First-principles data

[PBE+D3(BJ)] In3GaTeSe3 [P3m1, trigonal]: lattice constant a = 4.037 Å, lattice constant c = 16.77 Å, density = 5.463 g/cm³, mean distance to the nearest neighbour = 2.650 Å, shortest distance from Te to its first shell of neighbours = 2.799 Å, longest distance from Te to its first shell of neighbours = 2.799 Å
[r2SCAN] InCu7O4 [C2/m, monoclinic], -3% (001) biaxial strain: lattice constant a = 6.164 Å, lattice constant b = 5.790 Å, lattice constant c = 9.554 Å, density = 6.174 g/cm³, mean distance to the nearest neighbour = 1.884 Å, shortest distance from Cu to its first shell of neighbours = 1.818 Å
[PBEsol] InGa3Sb4 [P3m1, trigonal], -3% (0001) biaxial strain: lattice constant a = 4.251 Å, lattice constant c = 14.67 Å, density = 5.868 g/cm³, mean distance to the nearest neighbour = 2.635 Å, shortest distance from Ga to its first shell of neighbours = 2.619 Å, longest distance from Ga to its first shell of neighbours = 2.650 Å
[PBE] InGaS3 [R3c], -0.8% biaxial strain in the (0001) plane: lattice constant a = 6.394 Å, lattice constant c = 17.43 Å, density = 4.533 g/cm³, mean distance to the nearest neighbour = 2.427 Å, shortest distance from S to its first shell of neighbours = 2.392 Å, longest distance from S to its first shell of neighbours = 2.692 Å
[PBEsol] Pb3ZrTi2O9 [Pmm2, orthorhombic]: lattice constant a = 3.963 Å, lattice constant b = 11.79 Å, lattice constant c = 4.272 Å, density = 7.926 g/cm³, mean distance to the nearest neighbour = 2.021 Å, shortest distance from Zr to its first shell of neighbours = 1.965 Å
[r2SCAN] GeC [P3m1, trigonal], -1.5% (0001) biaxial strain: lattice constant a = 3.178 Å, lattice constant c = 13.26 Å, density = 6.062 g/cm³, mean distance to the nearest neighbour = 1.954 Å, shortest distance from Ge to its first shell of neighbours = 1.954 Å, longest distance from Ge to its first shell of neighbours = 1.982 Å
[PBE] ZrNiSi2 [Pmn21], +0.8% biaxial strain in the (001) plane: lattice constant a = 3.908 Å, lattice constant b = 5.761 Å, lattice constant c = 5.194 Å, density = 5.853 g/cm³, mean distance to the nearest neighbour = 2.476 Å, shortest distance from Si to its first shell of neighbours = 2.383 Å
[PBE] Zr2O3S [Pmm2, orthorhombic]: lattice constant a = 3.957 Å, lattice constant b = 7.246 Å, lattice constant c = 7.094 Å, density = 4.287 g/cm³, mean distance to the nearest neighbour = 2.102 Å, shortest distance from S to its first shell of neighbours = 2.577 Å
[PBEsol] RuCoNiSi6 [P3m1], at 4.5 GPa: lattice constant a = 3.797 Å, lattice constant c = 9.475 Å, density = 5.435 g/cm³, mean distance to the nearest neighbour = 2.301 Å, shortest distance from Ni to its first shell of neighbours = 2.316 Å, longest distance from Ni to its first shell of neighbours = 2.337 Å
[PBE] Mn6CBi4 [P63/mmc]: lattice constant a = 5.846 Å, lattice constant c = 13.82 Å
[PBEsol] NaZnO4 [P2/m, monoclinic]: lattice constant a = 3.952 Å, lattice constant b = 3.167 Å, lattice constant c = 5.132 Å, density = 3.942 g/cm³, mean distance to the nearest neighbour = 1.668 Å, β of the conventional cell = 92.16 °
[PBEsol] Cu2CoSnS4 [Fmm2, orthorhombic]: lattice constant a = 7.539 Å, lattice constant b = 7.568 Å, lattice constant c = 10.49 Å, density = 4.807 g/cm³, mean distance to the nearest neighbour = 2.255 Å, shortest distance from Co to its first shell of neighbours = 2.208 Å; vs expt.: Cu2CoSnS4 (tetragonal, I-42m): density 4.56 g/cm³ (calculated from lattice parameters, X-ray)
[PBE] Zr4MnAs [P4/mcc, tetragonal]: lattice constant a = 6.501 Å, lattice constant c = 5.618 Å
[PBEsol] Cu2InAlO4 [P-6m2, hexagonal], under 4 GPa pressure: lattice constant a = 3.031 Å, lattice constant c = 23.03 Å, density = 6.035 g/cm³, mean distance to the nearest neighbour = 1.882 Å, shortest distance from In to its first shell of neighbours = 2.119 Å, longest distance from In to its first shell of neighbours = 2.120 Å
[PBEsol] P, isolated sheet, +0.8% uniaxial strain along the shortest lattice vector: lattice constant a = 3.315 Å, lattice constant b = 4.392 Å, mean distance to the nearest neighbour = 2.225 Å, height between the outermost atoms = 2.124 Å, shortest distance from P to its first shell of neighbours = 2.225 Å, longest distance from P to its first shell of neighbours = 2.240 Å
[r²SCAN+D3(BJ)] TiSnSe4 [P2/m, monoclinic], -2% (100) biaxial strain: lattice constant a = 6.195 Å, lattice constant b = 3.608 Å, lattice constant c = 6.420 Å, density = 5.583 g/cm³, mean distance to the nearest neighbour = 2.588 Å, shortest distance from Sn to its first shell of neighbours = 2.666 Å
[r2SCAN] Cs2Sn2Cl3Br3 [Pmm2, orthorhombic], +1.2% (001) biaxial strain: lattice constant a = 5.771 Å, lattice constant b = 8.241 Å, lattice constant c = 8.024 Å, density = 3.695 g/cm³, mean distance to the nearest neighbour = 2.955 Å, shortest distance from Br to its first shell of neighbours = 2.778 Å
[PBE] MgZnO2 [Pmmn, orthorhombic]: lattice constant a = 3.039 Å, lattice constant b = 4.291 Å, lattice constant c = 12.15 Å, density = 5.103 g/cm³, mean distance to the nearest neighbour = 2.132 Å, shortest distance from Zn to another atom = 2.145 Å
[rev-vdW-DF2] MgGe2SnTe5 [P3m1, trigonal]: lattice constant a = 4.258 Å, lattice constant c = 16.32 Å, density = 6.002 g/cm³, mean distance to the nearest neighbour = 2.935 Å
[PBE] Pt5InP [P4/mmm, tetragonal]: lattice constant a = 3.995 Å, lattice constant c = 7.077 Å, density = 16.48 g/cm³, mean distance to the nearest neighbour = 2.561 Å; vs expt.: a = 3.947, c = 6.974 Å (tetragonal 1-5-1 layered structure, 300 K, synchrotron powder XRD)
[PBEsol] NbWCo6 [P-6m2, hexagonal], +2.4% (0001) biaxial strain: lattice constant a = 5.188 Å, lattice constant c = 4.002 Å, density = 11.22 g/cm³, mean distance to the nearest neighbour = 2.474 Å, shortest distance from Nb to its first shell of neighbours = 2.552 Å, longest distance from Nb to its first shell of neighbours = 2.595 Å
[LDA] TiNiAl [Amm2, orthorhombic], uniaxial strain ∥ [010]: +1%: lattice constant a = 7.792 Å, lattice constant b = 4.976 Å, lattice constant c = 8.239 Å, density = 5.553 g/cm³, mean distance to the nearest neighbour = 2.448 Å, shortest distance from Ni to its first shell of neighbours = 2.336 Å
[PBE+D3(BJ)] demicheleite-(Cl) (BiSCl), uniaxial strain ∥ [010]: +3%: lattice constant a = 7.752 Å, lattice constant b = 4.107 Å, lattice constant c = 9.552 Å, density = 6.039 g/cm³, mean distance to the nearest neighbour = 2.724 Å, shortest distance from S to its first shell of neighbours = 2.625 Å; vs expt.: BiSCl (Pnma): a = 7.7, b = 4, c = 9.87 Å (diffraction, on the paper's own axes); unstrained BiSCl (Pnma): density 6.04 g/cm³ (298 K, X-ray)
[r2SCAN] Rb5AgTe3 [P-62m, hexagonal]: lattice constant a = 9.814 Å, lattice constant c = 5.308 Å, density = 3.443 g/cm³, mean distance to the nearest neighbour = 3.252 Å, shortest distance from Te to its first shell of neighbours = 2.798 Å, longest distance from Te to its first shell of neighbours = 2.798 Å
[PBE] 3C-SiC, +2% (111) biaxial strain: lattice constant a = 4.431 Å, density = 3.062 g/cm³, mean distance to the nearest neighbour = 1.899 Å, shortest distance from C to its first shell of neighbours = 1.899 Å, longest distance from C to its first shell of neighbours = 1.925 Å, strain normal to the (111) plane = -0.379 %; vs expt.: unstrained SiC (3C, F-43m): a = 4.359 Å (300 K), density 3.22 g/cm³ (300 K)
[PBEsol] hcp Cu, -1.2% (11-20) biaxial strain: lattice constant a = 2.509 Å, lattice constant c = 4.069 Å, density = 9.397 g/cm³, mean distance to the nearest neighbour = 2.500 Å, shortest distance from Cu to its first shell of neighbours = 2.500 Å, longest distance from Cu to its first shell of neighbours = 2.555 Å; vs expt.: unstrained Cu (fcc, Fm-3m): density 8.93 g/cm³
[PBEsol] CdZnO2 [P3m1, trigonal], under 10 GPa pressure: lattice constant a = 3.264 Å, lattice constant c = 16.74 Å, density = 6.764 g/cm³, mean distance to the nearest neighbour = 1.998 Å
[PBEsol] Ga2SeS, isolated sheet: lattice constant a = 3.652 Å, mean distance to the nearest neighbour = 2.394 Å, height between the outermost atoms = 4.697 Å
[PBEsol] BaAl2B2O7 [R32, rhombohedral], +1.5% (0001) biaxial strain: lattice constant a = 5.092 Å, lattice constant c = 24.10 Å, density = 2.991 g/cm³, mean distance to the nearest neighbour = 1.571 Å, shortest distance from O to its first shell of neighbours = 1.380 Å, longest distance from O to its first shell of neighbours = 1.686 Å; vs expt.: unstrained BaAl2B2O7 (R32): a = 5.001, c = 24.387 Å (single crystal)
[r²SCAN+rVV10] CdSnSe2 [P-6m2], at 3 GPa: lattice constant a = 4.021 Å, lattice constant c = 17.12 Å, density = 5.392 g/cm³, mean distance to the nearest neighbour = 2.629 Å, shortest distance from Se to its first shell of neighbours = 2.518 Å, longest distance from Se to its first shell of neighbours = 2.752 Å
[PBE] SnS2, isolated sheet: lattice constant a = 3.699 Å, mean distance to the nearest neighbour = 2.598 Å, height between the outermost atoms = 2.958 Å
[PBEsol] MnFeAs [P4/nmm, tetragonal], +0.5% (001) biaxial strain: lattice constant a = 3.675 Å, lattice constant c = 5.751 Å, density = 7.939 g/cm³, mean distance to the nearest neighbour = 2.368 Å, shortest distance from Fe to its first shell of neighbours = 2.340 Å, longest distance from Fe to its first shell of neighbours = 2.627 Å; vs expt.: unstrained MnFeAs (Cu2Sb type, P4/nmm): a = 3.735, c = 6.035 Å